Calculated properties

When the monoclinic Pb3 S2 Sn2 Te3 (0 1 0) surface (Cm) (4.4 Å slab) is calculated with HSE, the valence band maximum below the vacuum level is 4.95 eV.
We ran PET-OMat-S (machine-learned potential) on hexagonal Ge2 Pt3 Si1 Ti3 (P-62m) and found that its compression modulus is 171 GPa.
We ran TASK on rhombohedral Ga1 S1 (R-3m) and found that its calculated largest Eg near the Fermi energy is 2.661 eV and its calculated HOMO-LUMO gap is 2.661 eV. In experiments on Ga1 S1 (3-layer polytype, R-3m), the band gap is 2.55 eV (film, room-temperature photoluminescence).
We ran HSE on neutral V_Te (site 3 of 3) in monoclinic S2 Se1 Te3 Zn6 (Cm) (36-site supercell, all Δμ = 0 relative to the elemental phases) and found that its ΔEf is 2.86 eV.
When Li_Bi in anti-ThCr2Si2-type La2BiO2 (1 out of 5) is calculated with HSE, the substitution energy E_sub is 1.16 eV.
We ran r²SCAN on Bi_Sc in trigonal N4 Sc2 Zr3 (P-3m1) (1 out of 8) and found that its lattice parameter a is 3.254 Å, its c-axis length is 13.21 Å, its mean dopant-site bond length (CN = 6) is 2.430 Å and its relative variation of the volume per atom is 2.430 %.
We ran r²SCAN on monoclinic Hg3 Se1 Te2 (Pm) and found that its average distance from Se to its 4 nearest neighbors is 2.715 Å and its average distance from Te to its 4 nearest neighbors is 2.837 Å.
We ran rVV10 on neutral Se_i in orthorhombic S1 Se1 W1 (Pmma) (24-site supercell, all Δμ = 0 relative to the elemental phases) (remark: doubtful: the cells may differ in a second way, such as a distortion that only some of them made, so their differences needn't come from the stated change) and found that its ΔEf is 3.00 eV.
When neutral V_Co (site 1 of 3) in orthorhombic Co5 Mn6 Pt1 (Immm) (24-site supercell) is calculated with HSE, the density of states N(E) averaged over approximately EF ± 0.4 eV is 0.419 states/eV per atom, the spin polarization near EF is -44.16 %, the net spin magnetization integrated over the cell is 59.6 μ_B and the largest on-site spin moment is 3.872 μ_B.
When triclinic I4 O1 S3 Zr2 (P1) is calculated with r2SCAN+D3(BJ) (remark: doubtful), the direction-averaged hole mass mh (harmonic mean) is 2.262 m₀.
We ran r²SCAN on the tetragonal Al2 Bi1 Sb1 (1 1 0) surface (I-42d) (4.4 Å slab) and found that its electron affinity is 3.56 eV.
When the (110) surface of Pb4SnSeTe4 (I4mm) (9.5 Å film) is calculated with HSE, the electron affinity is 3.60 eV.
We ran optB86b-vdW on the tetragonal Ag1 Au2 (0 0 1) surface (I4/mmm) (18.4 Å slab) (remark: doubtful: it includes the strain energy of another functional's geometry) and found that its γ_surf is 1.13 J m⁻².
We ran GGA-PBEsol on a (0001) film of MoPt3Pd3 (about 9 Å thick (on the ordered crystal's own axes), with Au for the outermost Pd) and found that its average nearest-neighbor distance is 2.679 Å, its vertical distance between the top and bottom atoms is 7.172 Å and its first-neighbor distance from a substitutional site to the film's host atoms is 2.706 Å.
When Cu substituting for Zn in LiNbO3-type ZnGeO3 (R3c) (1 in 8) is calculated with PBE0, the calculated largest Eg near the Fermi energy is 2.014 eV, the calculated HOMO-LUMO gap is 0.000 eV, the net spin magnetization integrated over the cell is 1 μ_B and the largest on-site spin moment is 0.668 μ_B.
When the tetragonal Mg1 Sc1 Zr2 (1 1 0) surface (P4mm) (4.5 Å slab) is calculated with HSE, the calculated band gap Eg is 0.00 eV.
When the tetragonal Co5 Mn3 Ni2 (1 1 0) surface (P4/mmm) (5.2 Å slab) is calculated with DFT-LDA (remark: not the ground state), the density of states N(E) averaged over approximately EF ± 0.2 eV is 1.372 states/eV per atom, the spin polarization near EF is -41.68 % and the largest on-site spin moment is 3.791 μ_B.
We ran SG4 on Ge substituting for Sb in Cu4InSb (F-43m) (1 in 4) (remark: doubtful) and found that its substitution energy E_sub is -0.02 eV.
When D03 Fe3Ni is calculated with GGA-PBEsol, the density of states N(E) averaged over approximately EF ± 0.4 eV is 1.143 states/eV per atom, the spin polarization near EF is -51.21 %, the largest on-site spin moment is 2.627 μ_B, the E_MAE (easy axis > 0) is 0.000 meV/atom, the volumetric magnetocrystalline anisotropy Kmc (positive for easy axis, negative for easy plane) is 0.000 MJ/m³ and the local orbital moment on the most magnetic species is 0.046 μ_B.
We ran r2SCAN-L on rock-salt CuO and found that its density of states N(E) averaged over approximately EF ± 0.4 eV is 0.765 states/eV per atom.
When Sn substituting for In (site 1 of 4) in In4Te2SeS (R3m) (1 in 16) is calculated with PBEsol+D3(BJ) (remark: doubtful: it includes the strain energy of another functional's geometry), the substitution energy E_sub is 0.82 eV.
We ran r²SCAN on the hexagonal In2 N2 Sr1 (11-20) surface (P63/mmc) (7.0 Å slab) and found that its average nearest-neighbor distance is 2.206 Å, its slab thickness between the outermost nuclei is 5.636 Å and its minimum interatomic distance is 2.086 Å.
We ran SevenNet-0 (machine-learned potential) on the tetragonal Au8 V1 (0 0 1) surface (I4/mmm) (6.0 Å slab) (remark: not the ground state) and found that its γ_surf is 1.00 J m⁻².
When a (001) film of TiRh (about 8 Å thick, with Au for the outermost Rh) is calculated with DFT-LDA, the density of states N(E) averaged over approximately EF ± 0.2 eV is 0.994 states/eV per atom, the spin polarization near EF is 0.35 % and the largest on-site spin moment is 0.403 μ_B.